Simulation summary

rhodochrosite (manganous carbonate) / optB86b-vdW / atomic volume 10 Å³/atom [measured: volume 10.32 Å³/atom (diffraction)]